At the HSE06 level, CdHgZn₂Te₄ (space group P4̄m2) (remark: without LO-TO splitting) shows a maximum zone-center phonon frequency (no LO-TO splitting) of 185 cm-1.

At the HSE06 level, Na₂AcYS₄ (space group P2/m) (P = 3 GPa) (remark: without LO-TO splitting) shows a maximum zone-center phonon frequency (no LO-TO splitting) of 290 cm-1.

According to r2SCAN, ordered In₀.₅Ga₀.₅Sb (space group R3m) (remark: without LO-TO splitting) has a maximum zone-center phonon frequency (no LO-TO splitting) of 214 cm-1.

At the PET-MAD-S 1.6 (machine-learned potential) level, Rb₃BAs₂ (space group C2/c) (P = 3 GPa) (remark: without LO-TO splitting) shows a maximum zone-center phonon frequency (no LO-TO splitting) of 1046 cm-1.

According to PBEsol, Zn4As2IBr (space group I-4) (-0.8% biaxial strain in the (100) plane) (remark: without LO-TO splitting) has a maximum zone-center phonon frequency (no LO-TO splitting) of 295 cm-1.

According to PBEsol, Li₂ScBiTe₄ (space group P2/m) (at the lattice parameters of Li₂YBiTe₄) (remark: without LO-TO splitting) has a maximum zone-center phonon frequency (no LO-TO splitting) of 222 cm-1.

At the r2SCAN level, ordered Mg₀.₅Hg₀.₅S (space group R3̄m) (P = 2 GPa) (remark: without LO-TO splitting) shows a maximum zone-center phonon frequency (no LO-TO splitting) of 402 cm-1.

At the PBEsol level, CaRhSiN (space group P4/nmm) (remark: without LO-TO splitting) shows a maximum zone-center phonon frequency (no LO-TO splitting) of 970 cm-1.

At the r2SCAN level, cubic Ti₂C (remark: without LO-TO splitting) shows a maximum zone-center phonon frequency (no LO-TO splitting) of 722 cm-1.

At the HSE12s level, Mo₃B₄ (space group Immm) (remark: without LO-TO splitting) shows a maximum zone-center phonon frequency (no LO-TO splitting) of 804 cm-1.

According to PBEsol, BaSnSb₂O₈ (space group P3̄m1) (remark: without LO-TO splitting) has a maximum zone-center phonon frequency (no LO-TO splitting) of 888 cm-1.

According to LDA, BN (space group Fmm2) (remark: without LO-TO splitting) has a maximum zone-center phonon frequency (no LO-TO splitting) of 1419 cm-1. In experiments on BN (hexagonal, AA' stacking, P63/mmc), the highest zone-centre phonon is 1367 cm⁻¹ (infrared spectroscopy).

According to PET-OMAD-S (machine-learned potential), LaBiO₂I₂ (space group P4mm) (remark: without LO-TO splitting) has a maximum zone-center phonon frequency (no LO-TO splitting) of 453 cm-1.

According to PBEsol, W₄VRu (space group P4/mmm) (remark: without LO-TO splitting) has a maximum zone-center phonon frequency (no LO-TO splitting) of 285 cm-1.

According to r2SCAN+rVV10, 4H-SnS2 (space group P63mc) (remark: without LO-TO splitting) has a maximum zone-center phonon frequency (no LO-TO splitting) of 362 cm-1. Experimentally, SnS2 (P-3m1) has a highest zone-centre phonon of 339 cm⁻¹ (single crystal, room-temperature far-infrared reflectivity).

At the PBEsol level, SrNiTeO₆ (space group P312) (ε_biax = +3.6% in the (0001) plane, all other strains zero) (remark: without LO-TO splitting) shows a maximum zone-center phonon frequency (no LO-TO splitting) of 639 cm-1.

At the HSE06 level, BaMn₂NAs (space group I4mm) (remark: doubtful: it relaxed to a cell whose proportions differ from the given one's by over 8%; without LO-TO splitting) shows a maximum zone-center phonon frequency (no LO-TO splitting) of 419 cm-1.

At the PBEsol level, NbWIr₂ (space group Pmmm) (remark: without LO-TO splitting) shows a maximum zone-center phonon frequency (no LO-TO splitting) of 245 cm-1.

At the PET-OMat-S (machine-learned potential) level, CuHg₂GaS₄ (space group I4̄) (remark: without LO-TO splitting) shows a maximum zone-center phonon frequency (no LO-TO splitting) of 316 cm-1.

At the HSE06 level, Ag₃WO₃F₃ (space group R3) (remark: without LO-TO splitting) shows a maximum zone-center phonon frequency (no LO-TO splitting) of 920 cm-1.

According to PBEsol, Ga2SbS4 (space group I4/m) (+2.4% biaxial strain in the (001) plane, other dimensions held) (remark: without LO-TO splitting) has a maximum zone-center phonon frequency (no LO-TO splitting) of 382 cm-1.

According to HISS+SOC, Ag2UO4 (space group I4/mmm) (remark: without LO-TO splitting) has a maximum zone-center phonon frequency (no LO-TO splitting) of 804 cm-1.

According to PET-OMAD-S (machine-learned potential), rocksalt InSe (space group Fm3̄m) (under uniaxial strain of +1% in the [001] direction) (remark: without LO-TO splitting) has a maximum zone-center phonon frequency (no LO-TO splitting) of 105 cm-1. Experimentally, unstrained InSe (gamma (layered), R3m) has a highest zone-centre phonon of 227 cm⁻¹ (Raman).

At the HSE06 level, HfTiMoZn (space group F4̄3m) (remark: without LO-TO splitting) shows a maximum zone-center phonon frequency (no LO-TO splitting) of 219 cm-1.